Calculated properties

niobium selenide (Nb3Se4), free-standing 2D crystal, on the lattice of Bi3Se4 / PBE / average distance from each atom to its closest neighbor 2.681 Å / thickness excluding van der Waals radii 5.702 Å / average distance from the Nb site to its 6 nearest neighbors 2.681 Å
Mn3Ag2Cu5 intermetallic in P4/mmm, tetragonal / r2SCAN / net magnetic moment μ 1.16 μB/atom
zirconium niobium nitride (Zr2NbN3) in P-3m1, trigonal / PBEsol / near-Fermi-level density of states (DOS, window half-width ≈ 0.2 eV) 0.377 states/eV per atom
HfZrMo4N6 in P3m1 / MACE-MPA-0 (machine-learned potential) / atomic volume 10.8 Å^3/atom
ordered Ge0.2Si0.8C in Cm, monoclinic, at 4 GPa / PBE+D3(BJ) / directional harmonic mean hole mass ⟨1/mh*⟩⁻¹ 0.475 m₀
SnSSe, free-standing 2D crystal / HSE06 / calculated electronic band gap 0.78 eV
C11b NbSi2 in I4/mmm, tetragonal / LDA / atomic volume 14.2 Å^3/atom; vs measured: NbSi2 (P6222): volume 14.60 Å³/atom (diffraction)
SiH in P-3m1, trigonal, -3% biaxial strain in the (0001) plane, other dimensions held / r2SCAN+D3(BJ) / average distance from each atom to its closest neighbor 1.485 Å / shortest bond length from H to its first coordination sphere 1.485 Å / maximum first-shell bond length around hydrogen 1.485 Å
platinum telluride (PtTe), free-standing 2D crystal / rev-vdW-DF2 / near-Fermi-level density of states (DOS, window half-width ≈ 0.2 eV) 0.645 states/eV per atom
hafnium rhodium germanide (HfRhGe) in P-62m, hexagonal, at 2 GPa / PBEsol / cell length a 6.534 Å / length of lattice vector c 3.886 Å / density 12.28 g/cm3 / average distance from each atom to its closest neighbor 2.591 Å; vs measured: HfRhGe (P-62m) at ambient pressure: a = 6.591, c = 3.882 Å (X-ray powder diffraction)
alpha-cristobalite GeO2 / PET-OMat-S+D3(BJ) (machine-learned potential) / compression modulus 23 GPa; vs measured: GeO2 (rutile, P42/mnm): bulk modulus 257.6 GPa (ultrasonics)
lutetium scandium oxide (LuScO3) in P3m1, trigonal / PBE / heat of formation -3.52 eV atom⁻¹